Calculated properties

CsDyS2 [No. 194] was studied in GGA-PBEsol, where its calculated density equals 5.362 g/cc, its mean distance to the closest neighbouring atom equals 2.911 angstrom, its unit-cell edge length a equals 4.034 angstrom, its lattice parameter c equals 15.80 angstrom and its average Dy-site bond length (6 nearest neighbors) equals 2.742 angstrom. Experiment gives CsDyS2 (P63/mmc) a = 4.059 Å.

HgZn4Te5 [No. 82] was studied in GGA-PBEsol, where its calculated density equals 6.286 g/cc, its mean distance to the closest neighbouring atom equals 2.646 angstrom, its unit-cell edge length a equals 9.718 angstrom, its lattice parameter c equals 6.155 angstrom and its average distance from Te to its 4 nearest neighbors equals 2.665 angstrom.

Within HSE, Cd2HgMgS4 [Pmm2] is found to have a calculated density of 4.827 g/cc, a mean distance to the closest neighbouring atom of 2.502 angstrom, a unit-cell edge length a of 4.134 angstrom, a unit-cell parameter b of 8.238 angstrom, a lattice parameter c of 5.838 angstrom and an average Mg-site bond length (4 nearest neighbors) of 2.461 angstrom.

Ta2VNi [No. 123] was studied in r²SCAN, where its calculated density equals 13.15 g/cc, its mean distance to the closest neighbouring atom equals 2.684 angstrom, its unit-cell edge length a equals 3.146 angstrom, its lattice parameter c equals 6.018 angstrom and its average V-site bond length (14 nearest neighbors) equals 2.865 angstrom.